At the HSEsol level, HfPd5 in Cmmm shows a calculated VBM–CBM gap of 0.0 eV.
At the HSE06+D3 level, rhombohedral Ag₂Cl₆LiP in R3 shows a calculated VBM–CBM gap of 4.4 eV.
At the LDA (VWN) level, AlB₂Mn₂ MAB phase in Cmmm (+2.4% (100) biaxial strain) shows a calculated VBM–CBM gap of 0.0 eV. When unstrained AlB2Mn2 (Cmmm) is measured, the band gap is 0 eV (metallic, no gap).
According to LDA, orthorhombic Br₃I₃K₂S in Fmm2 (+1.6% (001) biaxial strain) has a calculated VBM–CBM gap of 0.0 eV.
According to r2SCAN+rVV10, monoclinic STeV in P2/m has a calculated VBM–CBM gap of 0.0 eV.
At the r2SCAN+D3(BJ) level, monoclinic C₁₈H₁₀Cl₂As₂ in P2₁/c shows a calculated VBM–CBM gap of 2.8 eV.
According to HSE06, orthorhombic Cu₄GeO₄SiTe₄Zn₂ in Amm2 has a calculated VBM–CBM gap of 0.0 eV.
At the r²SCAN level, M'-type LuO₄Ta ((100) plane strained biaxially by +2%, remaining dimensions unchanged) shows a calculated VBM–CBM gap of 4.6 eV.
At the HSE12s level, Co3PtGe4 in C2/m shows a calculated VBM–CBM gap of 0.0 eV.
According to PBEsol, orthorhombic Ag₂GaMnSe₄ in Aem2 has a calculated VBM–CBM gap of 0.0 eV.
According to AM05, hexagonal BiF₃ in P6₃/mmc has a calculated VBM–CBM gap of 5.2 eV.
According to HSE06, orthorhombic Ag₃BaGa₄PdSr in I2₁2₁2₁ (uniaxial ε_[001] = +4.5%, ε⊥ = 0) has a calculated VBM–CBM gap of 0.0 eV.
According to HSE06+D3(BJ), tetragonal GaIn₂STe₂ in P4mm has a calculated VBM–CBM gap of 0.0 eV.
According to HSE06, Bi2Ge2O7 in Fd-3m (-1.2% uniaxial strain along [001]) has a calculated VBM–CBM gap of 3.8 eV.
According to GW (G0W0@r2SCAN), trigonal Bi₂GeSb₂Se₇ in P-3m1 has a calculated VBM–CBM gap of 0.5 eV.
At the HSE06 level, tetragonal AlIn₃Pt₄ in I4/mmm shows a calculated VBM–CBM gap of 0.0 eV.
At the LAK level, PdNiInSn in P4mm (on the lattice of PdNiInBi) shows a calculated VBM–CBM gap of 0.0 eV.
According to r²SCAN, hexagonal C₂Hf₃Sb in P6₃/mmc has a calculated VBM–CBM gap of 0.0 eV.
According to OFR2, orthorhombic AlPd₅ in Pmmn has a calculated VBM–CBM gap of 0.0 eV.
At the rSCAN level, a nanosheet of S₂Zr shows a calculated VBM–CBM gap of 1.6 eV.
At the GFN1-xTB (tight binding) level, trigonal Al₂B₆N₅P₃ in P3m1 (under uniaxial strain of -2% in the [1-100] direction) (remark: doubtful: the gap is so narrow that the bands may be crossed or inverted) shows a calculated VBM–CBM gap of 0.0 eV.
According to r²SCAN, rhombohedral Mn₆STe₅ in R3 (uniaxial ε_[11-20] = +1.6%, ε⊥ = 0) has a calculated VBM–CBM gap of 0.9 eV.
According to HSE12s, Zr4AlIn in Cm has a calculated VBM–CBM gap of 0.0 eV.
At the HSE06+D3(BJ) level, triclinic C₂₂H₁₈O₂ in P-1 (at 3 GPa) shows a calculated VBM–CBM gap of 2.9 eV.